Calculated properties

Neutral Te on the Se site (Te_{Se}) (site 2 of 3) in a sheet of InSb₃Se₃Te₃ (20-atom cell) was studied in DFT-r2SCAN, where its electron affinity χ equals 4.6 eV. Within DFT-PBEsol, ordered Hf₀.₅Ti₀.₅O₂(001) surface in #13 (7.7 Å film) is found to have an electron affinity χ of 4.0 eV. Within DFT-r2SCAN, H₄FeO₂Cl₂(110) surface in #12 (5.8 Å film) is found to have an electron affinity χ of 3.4 eV. B4 zinc oxide(101̄0) surface (11.4 Å film) was studied in DFT-PBEsol, where its electron affinity χ equals 5.0 eV. In the lab, it shows an electron affinity of 4.6 eV ((10-10) face). Within HSEsol, a sheet of ScSbSe2Te in R3m (1 layer) (remark: doubtful) is found to have an electron affinity χ of 4.8 eV. Within DFT-r2SCAN, SrCaPCl(110) surface in #123 (9.1 Å film) is found to have an electron affinity χ of 2.3 eV. Ga₃As₂Sb(100) surface in #5 (12.4 Å film) was studied in HSE06@PBE, where its electron affinity χ equals 3.8 eV. The neutral Ge vacancy (V_{Ge}) in a sheet of germanium monosulfide (32-atom cell) was studied in DFT-PBE (remark: doubtful), where its electron affinity χ equals 4.9 eV. ordered Ge₀.₂₅Si₀.₇₅(001) surface in #10 (20.1 Å film, hydrogen-capped) was studied in DFT-PBE, where its electron affinity χ equals 3.6 eV. Within PBE+D3(BJ), a two-dimensional crystal of BiSbSeTe₂ in #11 (2 layers) is found to have an electron affinity χ of 4.4 eV. Ba₂ScTaS₆(112̄0) surface in #148 (7.1 Å film) was studied in DFT-PBE, where its electron affinity χ equals 4.4 eV. Within DFT-PBEsol, LaY₃O₆(010) surface in #8 (3.7 Å film) is found to have an electron affinity χ of 1.8 eV. Within DFT-PBEsol, Ca₄Bi₂O(100) surface in #139 (4.7 Å film) is found to have an electron affinity χ of 2.6 eV. Within HSE06@PBE, the (010) surface of GaTaO4 in Pmc21 (15.0 Å film) is found to have an electron affinity χ of 4.2 eV. ordered CdSe₀.₅Te₀.₅(112̄0) surface in #156 (9.1 Å film) was studied in DFT-PBE, where its electron affinity χ equals 4.1 eV. A two-dimensional crystal of WMoS₂Te₂ in #6 (1 layer) was studied in optB88-vdW (remark: doubtful), where its electron affinity χ equals 5.0 eV. Within HSE06@PBE, a two-dimensional crystal of bismuth sulfide in #166 (1 layer) is found to have an electron affinity χ of 5.1 eV. Within r2SCAN+rVV10, lithium indium diselenide(010) surface in #33 (17.1 Å film) is found to have an electron affinity χ of 4.1 eV. TaPO₅(100) surface in #129 (6.5 Å film) was studied in DFT-PBEsol, where its electron affinity χ equals 5.1 eV. RbLiS(100) surface in #129 (6.5 Å film) was studied in DFT-PBEsol, where its electron affinity χ equals 1.9 eV. Within r2SCAN+rVV10, bronze-phase titanium dioxide(100) surface (11.7 Å film) is found to have an electron affinity χ of 4.6 eV. Experiment gives TiO2 (rutile, P42/mnm) an electron affinity of 3.9 eV (approximate). A two-dimensional crystal of vanadium tetrafluoride was studied in DFT (LDA), where its electron affinity χ equals 6.9 eV. Within PBE+D3(BJ), a two-dimensional crystal of ZrSn₃S₈ in #10 (2 layers) is found to have an electron affinity χ of 5.8 eV. Sn₂SiGe₃(112̄0) surface in #156 (6.3 Å film, hydrogen-capped) was studied in DFT-PBEsol, where its electron affinity χ equals 3.5 eV.